Crystal, Space group, Case, Functional, Remark, Result, expt.
CaGe2S3, P-3m1, -, PBEsol, -, cell volume per atom 20.4 Å³/atom, -
MnFe3Ni12, P4/mmm, -, PET-OMat-S (machine-learned potential), -, enthalpy of formation -0.10 eV per atom, -
Al3B3N4As2, P3m1, -1.5% biaxial strain in the (0001) plane, r2SCAN+rVV10, -, strain perpendicular to the (0001) plane 0.483 %, -
L12 PtNi3, Pm-3m, +3% uniaxial strain along [110], r2SCAN, -, net magnetic moment μ 0.70 μB/atom, "unstrained PtNi3 (Cu3Au type, Pm-3m): saturation moment per atom 0.415 μB (0 K, ordered state)"
NbTlBa2O6, Fm-3m, -, r2SCAN, -, enthalpy of formation -2.65 eV per atom, -
Ga2Te5, Cmc21, "ε_[100] = -0.8%, uniaxial", HSE06+D3, -, calculated energy gap 1.34 eV, "Ga2Te5 (I4/m): smallest direct gap 1.36 eV (film, optical absorption corrected for scattering)"
CaF2-type Al2Pt, -, -, LDA, -, density of states N(E) averaged over approximately E_F ± 0.2 eV 0.391 states/eV per atom; ⟨v_F⟩ 9.970 10⁵ m/s; shear modulus (VRH average) 42.93 GPa; VRH Young's modulus 117.2 GPa; C11 193.3 GPa; C12 121.0 GPa, -
In3CuPt2La3, P-62m, -, SevenNet-l3i5 (machine-learned potential), -, cell volume per atom 24.2 Å³/atom, -
V2Hf3O10, R-3m, -, PET-OMat-S (machine-learned potential), -, cell volume per atom 10.3 Å³/atom, -
NiIrFe4Si2, P-4m2, -, PET-OMat-S (machine-learned potential), -, min. optical phonon freq. at Γ (imag. as negative) 92.57 1/cm, -
V2HfN, P4/nmm, -, PET-OMat-S (machine-learned potential), without LO-TO splitting, maximum zone-center phonon frequency (no LO-TO splitting) 510 1/cm, -
Bi4Hf5, I4/m, (001) in-plane biaxial strain of +1.6%, r2SCAN, -, calculated energy gap 0.00 eV, -
LiF2H, R-3m, (11-20) in-plane biaxial strain of +3%, GW (G₀W₀@PBEsol), -, calculated minimum vertical band gap 12.55 eV, -
FeTa2O6, P42/mnm, -, r2SCAN, -, calculated density 8.185 g/cc; avg. NN distance r_NN 1.994 Å; lattice constant a 4.774 Å; lattice parameter c 9.148 Å; mean distance between the iron site and the 6 closest atoms 2.125 Å, "density 7.9 g/cm³ (tapiolite), a = 4.75 Å (tapiolite)"
SiSn, F-43m, -, r2SCAN, -, lattice constant a 6.015 Å; calculated density 4.481 g/cc; avg. NN distance r_NN 2.605 Å; minimum first-shell coordination distance d_min of Si 2.605 Å; longest Si bond length in the first coordination shell 2.605 Å, -
GeAs4S7, P-3m1, constrained to the GeSb4S7 lattice, r2SCAN+rVV10, -, calculated minimum vertical band gap 0.794 eV, -